Computed values

Mg5PbSe6 (space group C2/m) was studied in r2SCAN (remark: without LO-TO splitting), where its highest optical phonon frequency at Γ equals 291 cm⁻¹.
LaZn2P2 (space group I4/mmm) (on the lattice of LaCu2P2) was studied in r2SCAN (remark: without LO-TO splitting), where its highest optical phonon frequency at Γ equals 306 cm⁻¹.
Within r2SCAN, SbOBr (space group P4/nmm) (remark: without LO-TO splitting) is found to have a highest optical phonon frequency at Γ of 485 cm⁻¹.
AlAg4 (space group Immm) was studied in PET-OMAD-S (machine-learned potential) (remark: without LO-TO splitting), where its highest optical phonon frequency at Γ equals 220 cm⁻¹.
Within PBEsol, InCuZr (space group F-43m) (using the ZrAuIn cell parameters) (remark: without LO-TO splitting) is found to have a highest optical phonon frequency at Γ of 174 cm⁻¹.
Within PBEsol, ordered GaP0.6As0.4 (space group I-4m2) (remark: without LO-TO splitting) is found to have a highest optical phonon frequency at Γ of 370 cm⁻¹.
Ga3ZrHf2 (space group Cmmm) ((001) biaxial strain, ε_∥ = +2.25%, ε_⊥ = 0) was studied in HSE06 (remark: without LO-TO splitting), where its highest optical phonon frequency at Γ equals 205 cm⁻¹.
Within PBEsol, ordered Mg0.6Zn0.4S (space group R-3m) (remark: without LO-TO splitting) is found to have a highest optical phonon frequency at Γ of 388 cm⁻¹.
Within HSE06, GaPt2Sc (space group P4/mmm) (remark: without LO-TO splitting) is found to have a highest optical phonon frequency at Γ of 307 cm⁻¹.
Pt2SrB2N (space group I4/mmm) (P = 5 GPa) was studied in PBEsol (remark: without LO-TO splitting), where its highest optical phonon frequency at Γ equals 1299 cm⁻¹.
Within PBEsol, W2IrNi (space group Pmm2) (remark: doubtful: differences from other cells or methods may come from unequal k-meshes, smearings or other settings; without LO-TO splitting) is found to have a highest optical phonon frequency at Γ of 230 cm⁻¹.
AgSO4 (space group P-1) (+3% equibiaxial strain in (010)) was studied in PBEsol (remark: without LO-TO splitting), where its highest optical phonon frequency at Γ equals 1080 cm⁻¹. In the lab, unstrained AgSO4 (beta, monoclinic CuSO4-related, P21/c) shows a highest zone-centre phonon of 1184 cm⁻¹ (powder, Raman spectroscopy).
Within PBEsol, NbGaSr2O6 (space group I4/m) (remark: without LO-TO splitting) is found to have a highest optical phonon frequency at Γ of 817 cm⁻¹.
Hg5CdSe2Te4 (space group Cm) (P = 1 GPa) was studied in PBEsol (remark: without LO-TO splitting), where its highest optical phonon frequency at Γ equals 170 cm⁻¹.
La2KF7 (space group Cmmm) was studied in PBEsol (remark: without LO-TO splitting), where its highest optical phonon frequency at Γ equals 466 cm⁻¹.
Within r2SCAN, VFeIrPt (space group Pmmm) (remark: doubtful; without LO-TO splitting) is found to have a highest optical phonon frequency at Γ of 220 cm⁻¹.
Within PBEsol, TaAg3S2Te2 (space group C2) (using the Ag3BiS2Te2 cell parameters) (remark: without LO-TO splitting) is found to have a highest optical phonon frequency at Γ of 373 cm⁻¹.
Within PET-MAD-S 1.6 (machine-learned potential), TiNb2AlC2 (space group P63/mmc) (remark: without LO-TO splitting) is found to have a highest optical phonon frequency at Γ of 669 cm⁻¹.
ZnPdRhIn (space group F-43m) (using the CdRhPdZn cell parameters) was studied in HSE06 (remark: without LO-TO splitting), where its highest optical phonon frequency at Γ equals 190 cm⁻¹.
Within r2SCAN, kotulskite (PdTe) (+1.2% equibiaxial strain in (10-10)) (remark: without LO-TO splitting) is found to have a highest optical phonon frequency at Γ of 156 cm⁻¹.
Within r2SCAN, VS (space group Pnma) (+0.5% equibiaxial strain in (001)) (remark: without LO-TO splitting) is found to have a highest optical phonon frequency at Γ of 400 cm⁻¹.
PSI (space group C2/m) was studied in rVV10 (remark: without LO-TO splitting), where its highest optical phonon frequency at Γ equals 445 cm⁻¹.
Within r2SCAN, Ti4N3 (space group Cmmm) (-2.25% strain applied along the [010] axis) (remark: without LO-TO splitting) is found to have a highest optical phonon frequency at Γ of 646 cm⁻¹.
Within PBEsol, ordered Ga0.5Al0.5As0.75P0.25 (space group R3m) (remark: without LO-TO splitting) is found to have a highest optical phonon frequency at Γ of 430 cm⁻¹.